| Formula | Space group | System | Functional | Remark | Result | experiment |
|---|---|---|---|---|---|---|
| anatase-type IrO2 | - | - | r2SCAN+rVV10 | - | atomic volume 12.2 Å³/atom | IrO2 (P42/mnm): volume 10.68 Å³/atom (diffraction) |
| Ca1 O6 Sr1 Ti2 | Fm-3m | - | HSE | - | calculated band-gap energy 3.37 eV | - |
| SrNbNi2Ga2 | Imm2 | at 0.5 GPa | GGA-PBE | - | density of states within about 0.2 eV of the Fermi energy 0.688 states/eV per atom | - |
| Al2 B1 Ga1 N4 | Pmm2 | at 4 GPa | HSE06@PBE | - | calculated band-gap energy 2.97 eV | - |
| La2 O6 Pb1 Zn1 | P4/mmm | - | GGA-PBEsol | - | atomic volume 13.6 Å³/atom | - |
| NiAs-type VP | P6_3/mmc | - | GGA-PBE | - | density of states within about 0.2 eV of the Fermi energy 0.650 states/eV per atom; Fermi velocity averaged over the Fermi surface 2.335 10⁵ m/s | - |
| Cu2SSe | P3m1 | - | GGA-PBEsol | - | atomic volume 17.7 Å³/atom | - |
| Al1 Ga2 In2 N5 | R3m | - | PET-OMat-S (machine-learned potential) | - | wavenumber of the lowest-lying optical phonon at the Brillouin zone centre (negative if imaginary) 62.04 cm⁻¹ | - |
| N5 Sc4 Y1 | R-3m | - | r²SCAN | - | reciprocal of the direction-averaged inverse hole effective mass 0.355 m_0 | - |
| Cd2 Mg1 Se3 | P6_3mc | - | GGA-PBE | - | density 4.662 g cm⁻³; mean nearest-neighbour distance 2.641 angstrom; cell length a 4.344 angstrom; c-axis length 21.19 angstrom; mean distance between the selenium site and the 4 closest atoms 2.657 angstrom | - |
| Al | Fm-3m | - | GGA-PBE | - | density of states within about 0.2 eV of the Fermi energy 0.387 states/eV per atom; Fermi velocity averaged over the Fermi surface 14.97 10⁵ m/s; isotropic shear modulus μ (Hill approximation) 32.94 GPa; Young's modulus (Voigt–Reuss–Hill average) 86.75 GPa; C11 116.3 GPa; C12 60.25 GPa | shear modulus 25 GPa (approximate), Young's modulus 70 GPa (bulk), C11 108 GPa (fcc, single crystal, 298 K), C12 61.9 GPa |
| O6 Se1 W1 | Fm-3m | - | MACE-MPA-0 (machine-learned potential) | - | bulk modulus K 176 GPa | - |
| B2 NiSi | Pm-3m | - | GGA-PBE | - | bulk modulus K 175 GPa | NiSi (Pnma): bulk modulus 165 GPa (powder, 300 K, synchrotron X-ray diffraction in a diamond anvil cell) |
| Si1 Sn3 | P-6m2 | - | r²SCAN | - | ΔEf 0.12 eV per atom | - |
| Zr4C3N | R-3m | -2.25% biaxial strain in the (0001) plane, other dimensions held | GGA-PBEsol | - | mean nearest-neighbour distance 2.267 angstrom; shortest center-to-vertex distance in the C coordination polyhedron 2.248 angstrom; d_max from C to its first coordination shell 2.320 angstrom | - |
| Cd1 Fe1 Se2 | Cm | +4.5% shear strain between [001] and [010] | GGA-PBEsol | - | max. atomic spin moment ms 2.959 μB; ΔE vs. the undeformed cell 1.972 meV per atom; shearing stress (τ) 0.611 GPa | - |
| Ir1 Mn6 Pt1 | P-6m2 | - | GGA-PBE | - | atomic volume 11.8 Å³/atom | - |
| Ga4 In2 N3 Sb3 | Cm | - | rSCAN | doubtful: it includes the strain energy of another functional's geometry | ΔEf 0.02 eV per atom | - |
| Ag1 In1 | R-3m | - | GGA-PBE | - | density of states within about 0.2 eV of the Fermi energy 0.368 states/eV per atom | - |
| As1 I1 W1 | Pm | - | r2SCAN+D3(BJ) | - | density of states within about 0.4 eV of the Fermi energy 0.444 states/eV per atom | - |
| Ge1 O4 Zr1 | I-4m2 | - | GGA-PBEsol | - | ΔEf -2.49 eV per atom | - |
| Re1 Se1 Te1 | - | atomically thin sheet, on the lattice of WSeTe | DFT-LDA | - | E_vac − EF 3.92 eV | - |
| Se | Pm-3m | - | PBE+D4 | doubtful | Fermi velocity averaged over the Fermi surface 16.35 10⁵ m/s | - |
| Bi4Ti3O12 | I4/mmm | started as Fmmm | SevenNet-l3i5 (machine-learned potential) | - | total energy with respect to the I4/mmm structure 0.00 meV per atom | - |
| RuPd2NiGe4 | Pm | - | GGA-PBEsol | - | density 9.304 g cm⁻³; mean nearest-neighbour distance 2.434 angstrom; cell length a 5.737 angstrom; unit-cell edge length b 3.252 angstrom; c-axis length 6.343 angstrom; β (conventional cell) 90.35 degrees | - |
| Zr3Cl4F2 | - | sheet, +1.5% uniaxial strain in its plane, at right angles to a shortest lattice vector | AM05 | - | electron affinity χ 2.88 eV | - |
| Mo1 Ru4 Ta1 Ti2 | P4/mmm | - | PET-OMat-S (machine-learned potential) | - | isotropic shear modulus μ (Hill approximation) 53.44 GPa; Young's modulus (Voigt–Reuss–Hill average) 148.3 GPa; C11 314.4 GPa; C12 157.4 GPa; C13 204.6 GPa; C33 233.9 GPa | - |
| Cu1 S4 V2 | Fd-3m | at 1.5 GPa | GGA-PBEsol | - | cell length a 9.684 angstrom; density 4.295 g cm⁻³; mean nearest-neighbour distance 2.239 angstrom | Cu1 S4 V2 (spinel, Fd-3m) at ambient pressure: a = 9.824 Å, density 4.12 g/cm³ (X-ray density) |
| Ir1 Pd1 | R-3m | +2.4% biaxial strain in the (0001) plane | GGA-PBEsol | - | calculated band-gap energy 0.00 eV | - |
| Hg1 Mg5 | P2/m | - | GGA-PBE | - | calculated band-gap energy 0.00 eV | - |
| Zr3Fe6Sn2C | P-3m1 | - | SevenNet-l3i5 (machine-learned potential) | - | ΔEf 0.06 eV per atom | - |
| orthorhombic tridymite (SiO2) | C2221 | +0.75% uniaxial strain along [100] | HSE06@PBE | - | calculated smallest valence-to-conduction band gap at the same k-point 7.343 eV | unstrained SiO2 (P42/mnm): optical gap 8.75 eV (single crystal, 290 K, optical absorption threshold) |